| compound | symmetry | system | functional | calculated smallest direct gap [eV] | observed |
|---|---|---|---|---|---|
| ferroelectric LiNbO3 | R3c, no. 161 | - | PBE | 3.559 | smallest direct gap 4.12 eV (optical absorption) |
| Al1 N2 Sc1 | P-4m2, no. 115 | on the lattice of GaAlN2 | PBEsol | 2.794 | - |